When SrSeO4 (P21/c) is measured, the volume is 14.52 Å³/atom (diffraction).
Task: estimate the r2SCAN result for monazite-type strontium selenate.
Answer: mean atomic volume 14.6 Å3/atom

Task: estimate the r2SCAN+rVV10 result for Ag2CdS2 (P21/c).
Answer: mean atomic volume 20.2 Å3/atom

Task: estimate the r2SCAN result for Y4AlSe2 (I4/mmm).
Answer: mean atomic volume 26.1 Å3/atom

Q: What does r2SCAN give for LAMOX (P1)?
A: The mean atomic volume is 14.3 Å3/atom.